Calculated properties

crystal, symmetry, method, result, experiment
wurtzite GaSb, P63mc, CHGNet 0.3.0 (machine-learned potential), shear modulus (Hill average) 6.64 GPa; Young's modulus (Hill average) 18.38 GPa; elastic constant C11 36.27 GPa; elastic constant C12 15.78 GPa; elastic constant C13 19.64 GPa; elastic constant C33 66.40 GPa, "GaSb (sphalerite, F-43m): Young's modulus = 76 GPa; GaSb (zincblende, F-43m): shear modulus = 35.4 GPa (isotropic polycrystal average)"
gold(I) oxide in the cuprite structure, -, PET-MAD-S 1.6 (machine-learned potential), shear modulus (Hill average) 0.47 GPa; Young's modulus (Hill average) 1.41 GPa; elastic constant C11 107.0 GPa; elastic constant C12 106.5 GPa; elastic constant C44 0.75 GPa; Poisson's ratio (Hill average) 0.498, -
Sr2TiSnO6, P4/mmm, MACE-MPA-0 (machine-learned potential), shear modulus (Hill average) 94.28 GPa; Young's modulus (Hill average) 235.1 GPa; elastic constant C11 286.2 GPa; elastic constant C12 86.16 GPa; elastic constant C13 87.33 GPa; elastic constant C33 300.6 GPa, -
orthorhombic BaPbZr2O6, Cmcm, MACE-MPA-0 (machine-learned potential), shear modulus (Hill average) 70.56 GPa; Young's modulus (Hill average) 173.5 GPa; Poisson's ratio (Hill average) 0.229; longitudinal speed of sound in a polycrystal 5.415 km/s; transverse speed of sound in a polycrystal 3.210 km/s; elastic Debye temperature 428.2 K, -
hexagonal boron nitride, P-6m2, DFT-LDA, shear modulus (Hill average) 99.10 GPa; Young's modulus (Hill average) 242.3 GPa; elastic constant C11 931.7 GPa; elastic constant C12 226.5 GPa; elastic constant C13 0.56 GPa, "BN (cubic, F-43m): shear modulus = 405 GPa (polycrystal, 298 K); BN (h-BN, P63/mmc): Young's modulus = 84 GPa (ceramic, 298 K)"
3C-gallium phosphide, -, PBE+rVV10L, shear modulus (Hill average) 51.15 GPa; Young's modulus (Hill average) 126.4 GPa; elastic constant C11 127.3 GPa; elastic constant C12 55.61 GPa; elastic constant C44 64.91 GPa, "shear modulus = 56.5 GPa, Young's modulus = 140 GPa, C11 = 141.2 GPa (single crystal, 300 K), C12 = 63.98 GPa (single crystal, 300 K), C44 = 70.3 GPa (zincblende, 300 K)"
trigonal Zr5TiN6, P-3m1, SevenNet-l3i5 (machine-learned potential), shear modulus (Hill average) 123.3 GPa; Young's modulus (Hill average) 317.1 GPa; elastic constant C11 399.0 GPa; elastic constant C12 161.8 GPa; elastic constant C13 179.5 GPa; elastic constant C33 379.1 GPa, -
monoclinic Ta3Mo4, C2/m, PET-OMAD-S (machine-learned potential), shear modulus (Hill average) 79.88 GPa; Young's modulus (Hill average) 214.5 GPa; Poisson's ratio (Hill average) 0.343; longitudinal speed of sound in a polycrystal 4.961 km/s; transverse speed of sound in a polycrystal 2.427 km/s; elastic Debye temperature 320.7 K, -